DFT results

PET-OMat-S (machine-learned potential) gives ZnSnCTe [No. 24] (-2% biaxial strain in the (001) plane) a V/N of 21.9 Å³ per atom.
revTPSS predicts that AgInS2 [No. 40] (remark: doubtful: it includes the strain energy of another functional's geometry) has a formation enthalpy of -0.29 eV atom⁻¹.
DFT (PBEsol) gives wurtzite ZnTe [P63mc] a theoretical direct gap E_g,dir of 1.001 eV. Experiment gives ZnTe (P63mc) a band gap of 2.3 eV (nanostructure, micro-photoluminescence of single nanowires at room temperature).
DFT (r2SCAN) gives TaZr3C2Ge2 [No. 35] a mass per unit volume of 6.388 g/cm^3, an average distance from each atom to its closest neighbor of 2.205 Å, a unit-cell parameter a of 7.132 Å, a cell length b of 7.151 Å, a c of 6.361 Å and a Ta-site bond length averaged over the 4 nearest neighbours of 2.325 Å.
PET-MAD-S 1.6 (machine-learned potential) predicts that NbN [Fm-3m] (on the lattice of ZrN) has a polycrystalline longitudinal elastic wave velocity v_l of 6.174 km/s, a polycrystalline transverse sound velocity of 2.631 km/s and a Debye temperature derived from elastic moduli of 384.9 K. Measurements on unstrained NbN (Fm-3m) find a Debye temperature of 363 K (calorimetric, heat capacity). Measurements on unstrained NbN (hexagonal epsilon-NbN, P63/mmc) find a longitudinal speed of sound of 8.77 km/s (ceramic, 300 K, ultrasonic interferometry) and a transverse speed of sound of 4.91 km/s (ceramic, 300 K, ultrasonic interferometry).
PET-OMat-S (machine-learned potential) predicts that Fe2PtPdNi4 [No. 47] has a Hill shear modulus of 87.14 GPa and a VRH Young's modulus of 222.6 GPa.
DFT (PBE) gives SiAl2 [No. 164] (on the lattice of GaAl2) an average distance from each atom to its closest neighbor of 2.867 Å and a Si-site bond length averaged over the 12 nearest neighbours of 2.872 Å.
PET-OMat-S (machine-learned potential) predicts that Cd4Hg2SeSTe4 [No. 5] has a V/N of 33.7 Å³ per atom.
DFT (PBE) predicts that a 2D form of MnI2 (on the lattice of CrI2) has an electron band mass of 0.84 m_0.
DFT (r2SCAN) gives face-centered cubic Pt (-1.5% biaxial strain in the (001) plane) a V/N of 15.3 Å³ per atom. Experimentally, unstrained Pt (Fm-3m) has a volume of 15.09 Å³/atom (diffraction).
DFT (PBEsol) predicts that Ti5Nb5Ge6 [Amm2] (+2.4% uniaxial strain along [100]) has a theoretical electronic band gap of 0.00 eV.
DFT (PBE) gives Ga5AlN6 [No. 8] (+1.5% biaxial strain in the (001) plane) a distance from aluminum to the furthest atom in its first coordination sphere of 1.940 Å and a lattice strain perpendicular to the (001) planes of -1.044 %.
MACE-MPA-0 (machine-learned potential) predicts that AuSiAs [F-43m] (remark: without LO-TO splitting) has a maximum zone-center phonon frequency (no LO-TO splitting) of 154 cm^-1.
DFT (PBEsol) gives Mo3Ag [Pm-3m] a formation enthalpy of 0.39 eV atom⁻¹.
DFT (LDA) predicts that PdAu7 [No. 225] has a V/N of 16.4 Å³ per atom.
hybrid DFT (HSE06) gives Mg5ZnS5Se [No. 3] a theoretical electronic band gap of 4.11 eV.
SevenNet-0+D3(BJ) (machine-learned potential) predicts that SnSiO4 [No. 65] (+0.75% biaxial strain in the (001) plane) has a ΔE vs. the undeformed cell of 1.421 meV/atom and a mean in-plane normal stress in the tension-positive convention of 2.987 GPa.
MACE-MPA-0 (machine-learned potential) gives Fe9AuSn2 [No. 65] a formation enthalpy of 0.12 eV atom⁻¹.
DFT (PBE) gives chalcopyrite BeSiN2 [I-42d] (-0.8% uniaxial strain along [001]) a directionally averaged hole effective mass (harmonic mean) of 0.776 m_0.
HSE06@PBE gives In3GaSe4 [P3m1] a theoretical electronic band gap of 0.83 eV.
HSE06@PBE gives Ga3AlO6 [No. 8] (-1.6% biaxial strain in the (001) plane) a theoretical electronic band gap of 4.68 eV. Experimentally, Al0.5Ga1.5O3 (alloy, monoclinic beta, C2/m) has a band gap of 5.15 eV (film, XPS energy loss onset).
DFT (LDA) gives SnGeO4 [No. 65] (-1.5% uniaxial strain along [001]) a theoretical electronic band gap of 1.03 eV.
PBE+D3 gives a 2D form of BiTeCl (+1.6% uniaxial strain along a shortest lattice vector, other dimensions held) (remark: without LO-TO splitting) a maximum zone-center phonon frequency (no LO-TO splitting) of 186 cm^-1.
DFT (PBEsol) predicts that K4SnO4 [No. 2] has a unit-cell parameter a of 6.487 Å, a cell length b of 6.489 Å, a c of 9.749 Å, a mass per unit volume of 3.140 g/cm^3, an average distance from each atom to its closest neighbor of 2.282 Å and a shortest Sn nearest-neighbour distance of 1.971 Å. Experiment gives it a density of 3.12 g/cm³.
DFT (r2SCAN) gives Ca2YInSe5 [No. 36] an electron band mass of 0.42 m_0.
HSE06@PBE gives a 2D form of Tl4O3 (+2% biaxial strain in its plane) an E_vac − E_VBM of 5.22 eV.
DFT (LDA) predicts that Ga6AlSb7 [No. 44] (at 1.5 GPa) (remark: doubtful) has an electron band mass of 0.03 m_0.
PBE0@PBE gives a sheet of GeP (-0.5% biaxial strain in its plane) a theoretical direct gap E_g,dir of 3.251 eV.
DFT (PBE) predicts that tetragonal K2SnBr6 [No. 128] (+1% uniaxial strain along [100]) has a theoretical direct gap E_g,dir of 1.556 eV.
DFT (r2SCAN) predicts that MoAl2 [P4/mmm] (+1.5% biaxial strain in the (001) plane) has a V/N of 19.4 Å³ per atom.
GW (G0W0 from PBE) gives Ba2LaTaO6 [No. 148] (at 4 GPa) a theoretical electronic band gap of 5.03 eV.
MACE-MPA-0 (machine-learned potential) predicts that MgSiN2 [No. 160] (on the lattice of MgGeN2) has a bulk modulus B_0 of 85 GPa. In the lab, unstrained MgSiN2 (Pna21) shows a bulk modulus of 184 GPa (powder).